rhombohedral Cd3ZnSe4 (cadmium zinc selenide) (R3m)
functional: optB88-vdW
atomic volume: 28.0 A^3/atom

ZnTe (zinc telluride)
functional: DFT (PBEsol)
atomic volume: 27.9 A^3/atom
observed: volume = 28.22 Å³/atom (diffraction)

HfNbZnIn (P4mm)
functional: DFT (LDA)
atomic volume: 17.6 A^3/atom

hexagonal WTi2C2Si (P63/mmc)
functional: PET-OMat-S (machine-learned potential)
atomic volume: 12.1 A^3/atom

tetragonal intermetallic CaMgIn (P4/nmm)
functional: SCAN
atomic volume: 27.5 A^3/atom

hexagonal CaAgP (calcium silver phosphide) (P63/mmc)
functional: DFT (PBEsol)
atomic volume: 20.2 A^3/atom
observed: CaAgP (P-62m): volume = 19.93 Å³/atom (diffraction)

rhombohedral Al3B2NAs4 (R3m)
functional: MACE-MPA-0 (machine-learned potential)
atomic volume: 16.7 A^3/atom

tetragonal AgAlS2 (silver aluminum sulfide) (P-4m2)
functional: SG4
atomic volume: 20.6 A^3/atom
observed: AgAlS2 (P3m1): volume = 18.14 Å³/atom (diffraction)

rhombohedral Pt3Te5Se (R3)
functional: r2SCAN+D3(BJ)
atomic volume: 24.2 A^3/atom

Na2ZnO2 (R-3m)
functional: DFT (r2SCAN)
remark: doubtful: two programs disagree under PBEsol
atomic volume: 14.8 A^3/atom

monoclinic GeBiTe2Se (C2), -0.5% biaxial strain in the (001) plane
functional: rVV10
atomic volume: 32.9 A^3/atom

orthorhombic intermetallic LaAgPt2Zn2 (Cccm)
functional: PET-OMAD-S (machine-learned potential)
atomic volume: 18.1 A^3/atom

PtAg5 (Cmmm)
functional: hybrid DFT (HSE06)
atomic volume: 17.1 A^3/atom

Rb2NbSeBrCl4 (I4mm)
functional: DFT (r2SCAN)
atomic volume: 30.3 A^3/atom

rhombohedral YSc2InN4 (yttrium scandium indium nitride) (R3m)
functional: DFT (PBEsol)
atomic volume: 12.3 A^3/atom

CVMo (P2/m)
functional: vdW-DF-cx
atomic volume: 11.6 A^3/atom

tetragonal intermetallic MgTiAgIn (P4mm)
functional: HSEsol
atomic volume: 18.5 A^3/atom

monoclinic intermetallic PdCuZn4 (C2/m)
functional: DFT (PBEsol)
atomic volume: 13.3 A^3/atom

Li2SiS3 (Cmc21), at 6 GPa
functional: DFT (LDA)
atomic volume: 16.7 A^3/atom

orthorhombic intermetallic Zr3Nb5Pd2 (Amm2)
functional: DFT (PBEsol)
atomic volume: 18.0 A^3/atom

tetragonal intermetallic PdAu2Zn (I-4m2)
functional: MACE-MPA-0 (machine-learned potential)
atomic volume: 16.4 A^3/atom

chalcopyrite AgGaSe2, at 6 GPa
functional: B3PW91
atomic volume: 23.1 A^3/atom
observed: AgGaSe2 (I-42d) at ambient pressure: volume = 24.42 Å³/atom (diffraction)

orthorhombic GeSi7 (Pmm2)
functional: DFT (LDA)
atomic volume: 20.1 A^3/atom

trigonal Zr3C2 (zirconium carbide) (P-3m1), -1.5% biaxial strain in the (11-20) plane
functional: DFT (PBEsol)
atomic volume: 14.9 A^3/atom